Computed values

Formula, Space group, Case, Method, Remark, Result, experiment
Pd2InAl, P4/mmm, -, optB88-vdW, without LO-TO splitting, ω_max(Γ) 258 cm^-1, -
TiWInC, P6₃mc, -, TM, -, electronic density of states near the Fermi level (within about 0.2 eV) 0.401 states/eV per atom, -
Ba₃Sc₂ZrO₉, P3̄m1, -, MACE-MPA-0 (machine-learned potential), -, minimum optical phonon frequency ω_min at the Γ point (imaginary modes negative) 76.35 cm^-1, -
AlVO4, F-43m, -2% biaxial strain in the (001) plane, BLYP+U, -, minimum optical phonon frequency ω_min at the Γ point (imaginary modes negative) -57.41 cm^-1, -
TaNb3Ni2, Amm2, -, HISS, -, atomic volume 15.2 Å3/atom, -
Bi2O3, R-3c, -, TASK, -, calculated minimum direct band gap 3.931 eV, "Bi2O3 (β, tetragonal, P-421c): band gap = 2.58 eV"
Sr₁₀MgCd, I4/mmm, -, HSE06, -, formation energy -0.05 eV atom⁻¹, -
Sc4Sb2AsTe, Cmmm, -, SG4, -, electronic density of states near the Fermi level (within about 0.2 eV) 0.341 states/eV per atom, -
SrRhGa, P4/nmm, -, HSE06, -, atomic volume 24.3 Å3/atom, -
Pd₆GeSi₂, P6̄2m, -, r2SCAN, -, formation energy -0.61 eV atom⁻¹, -
Ir₃Zn, P6̄m2, on the lattice of Co3Zn, PBEsol, without LO-TO splitting, ω_max(Γ) 422 cm^-1, -
YBiO₄, C2/c, -, HSE06, -, calculated band gap Eg 2.23 eV, -
GaAlAsSb, R3m, -3% biaxial strain in the (0001) plane, optB88-vdW, -, atomic volume 26.3 Å3/atom, -
NaCl-type LaO, -, +1.5% biaxial strain in the (001) plane, LAK, -, atomic volume 18.1 Å3/atom, -
MgWCl₆, R3̄, -, r2SCAN, -, calculated band gap Eg 0.00 eV, -
Sc₂Se₂Te, Immm, -, AK13, -, conduction-band effective mass 1.01 m_0, -
HfV₂O₄, Imma, -, HSE06, -, calculated minimum direct band gap 3.483 eV; largest on-site spin moment 2.251 Bohr magnetons, -
diamond (C), -, -, LCBOP (force field), -, atomic volume 5.7 Å3/atom, volume = 5.67 Å³/atom (diffraction)
PbZnSeTe, Cc, -, PET-OMAD-S (machine-learned potential), -, minimum optical phonon frequency ω_min at the Γ point (imaginary modes negative) 33.33 cm^-1, -
Ca₂Pd₃Al, R3̄m, -, PBEsol, -, electronic density of states near the Fermi level (within about 0.2 eV) 0.392 states/eV per atom; polycrystalline shear modulus in the Voigt-Reuss-Hill approximation 39.92 GPa; Hill Young's modulus EH 105.2 GPa; C11 168.8 GPa; C12 55.76 GPa; C13 61.22 GPa, -
VTa₄TiC₆, P3̄m1, -, MS-PBEl, -, electronic density of states near the Fermi level (within about 0.4 eV) 0.344 states/eV per atom, -
Zr₂PdAl₃, R3̄m, -, PET-OMat-S (machine-learned potential), -, "C44 73.01 GPa; Poisson's ratio from the Hill-averaged bulk and shear moduli 0.243; speed of sound (longitudinal, polycrystalline) 6.120 km/s; aggregate shear-wave velocity VS 3.565 km/s; ΘD (elastic) 453.4 K", -
AgSbSn2, P4/mmm, -, r2SCAN, -, atomic volume 24.5 Å3/atom, -
InAl₂GaAs₂Sb₂, Pm, -1.5% biaxial strain in the (010) plane, HSE06, -, calculated band gap Eg 0.78 eV, -
NaMgP, P6̄m2, -, SCAN, -, atomic volume 23.8 Å3/atom, -
InGaAsP, P4̄m2, -0.75% uniaxial strain along [001], HISS, without LO-TO splitting, ω_max(Γ) 367 cm^-1, -
Ti₆PdPb, Pm3̄, -, HSE06, -, calculated band gap Eg 0.00 eV, -
hexagonal WN, P6̄m2, -, r2SCAN, -, K0 401 GPa, bulk modulus = 383 GPa
Mn₃FeNi₂, P4/mmm, +1.5% biaxial strain in the (110) plane, PBEsol, -, minimum optical phonon frequency ω_min at the Γ point (imaginary modes negative) 136.5 cm^-1, -
MgPbSe₂, P3̄m1, -, HLE17, -, direction-averaged hole mass mh (harmonic mean) 0.370 m_0, -
KSrAs, F4̄3m, -, HSE06, doubtful: it includes the strain energy of another functional's geometry, formation energy -0.84 eV atom⁻¹, -
MgMnPt₂, Pmmm, at 1.5 GPa, HSE06, -, electronic density of states near the Fermi level (within about 0.4 eV) 0.211 states/eV per atom; largest on-site spin moment 4.418 Bohr magnetons, -